## Ti$_2$Bi (I4$_1$/acd)
DFT-r2SCAN results
highest magnetic moment on any atom: 1.21 μ_B
saturation magnetization: 0.00 T
spin polarization ratio at the Fermi energy (absolute value): 0.00 %

## Lu7Pd6 (Pmm2)
r2SCAN+rVV10 results
remark: the magnetic order is undecided
highest magnetic moment on any atom: 0.20 μ_B
saturation magnetization: 0.00 T
spin polarization ratio at the Fermi energy (absolute value): 0.00 %
E(lowest non-FM order) − E(FM): -1 meV per magnetic atom

## FeNi4Cd (F-43m)
DFT-r2SCAN results
highest magnetic moment on any atom: 3.37 μ_B
saturation magnetization: 0.82 T
spin polarization ratio at the Fermi energy (absolute value): 57 %
E(lowest non-FM order) − E(FM): 42 meV per magnetic atom

## Mg$_4$MnTaN$_6$ (C2)
DFT-r2SCAN results
highest magnetic moment on any atom: 2.64 μ_B
saturation magnetization: 0.21 T
spin polarization ratio at the Fermi energy (absolute value): 63 %
E(lowest non-FM order) − E(FM): 17 meV per magnetic atom

## FeNiP (P4/nmm)
DFT-r2SCAN results
highest magnetic moment on any atom: 2.48 μ_B
saturation magnetization: 0.00 T
spin polarization ratio at the Fermi energy (absolute value): 0.00 %
E(lowest non-FM order) − E(FM): -146 meV per magnetic atom

## Ti$_2$RuSn (F$\bar{4}$3m)
DFT-r2SCAN results
highest magnetic moment on any atom: 1.24 μ_B
saturation magnetization: 0.36 T
spin polarization ratio at the Fermi energy (absolute value): 91 %
E(lowest non-FM order) − E(FM): 127 meV per magnetic atom

## Ni$_2$Mo$_3$O$_8$ (P6$_3$mc)
r2SCAN+rVV10 results
highest magnetic moment on any atom: 1.63 μ_B
saturation magnetization: 0.33 T
E(lowest non-FM order) − E(FM): 2 meV per magnetic atom
measured: ordered moment 1.47 μB (hexagonal, polar honeycomb M2Mo3O8 type, single crystal, for Ni, 2 K, single-crystal neutron diffraction)

## Ti$_4$Co$_2$Au$_2$Zn (I4/mmm)
DFT-r2SCAN results
highest magnetic moment on any atom: 1.62 μ_B
saturation magnetization: 0.00 T
spin polarization ratio at the Fermi energy (absolute value): 0.00 %
E(lowest non-FM order) − E(FM): -30 meV per magnetic atom

## Mn$_3$V$_2$O$_{10}$ (C2/m)
r2SCAN+rVV10 results
highest magnetic moment on any atom: 3.15 μ_B
saturation magnetization: 0.00 T
E(lowest non-FM order) − E(FM): -6 meV per magnetic atom

## Sc$_2$CoNi$_2$Si (Amm2)
DFT-r2SCAN results
highest magnetic moment on any atom: 1.17 μ_B
saturation magnetization: 0.00 T
spin polarization ratio at the Fermi energy (absolute value): 0.00 %
E(lowest non-FM order) − E(FM): -9 meV per magnetic atom

## CsSc$_9$Te$_{12}$ (P$\bar{3}$1m)
r2SCAN+rVV10 results
remark: the magnetic order is undecided
highest magnetic moment on any atom: 0.10 μ_B
saturation magnetization: 0.01 T
spin polarization ratio at the Fermi energy (absolute value): 5 %
E(lowest non-FM order) − E(FM): 1 meV per magnetic atom

## Ti2V2Au6N3 (R-3m)
DFT-r2SCAN results
highest magnetic moment on any atom: 1.05 μ_B
saturation magnetization: 0.00 T
spin polarization ratio at the Fermi energy (absolute value): 0.00 %
E(lowest non-FM order) − E(FM): -65 meV per magnetic atom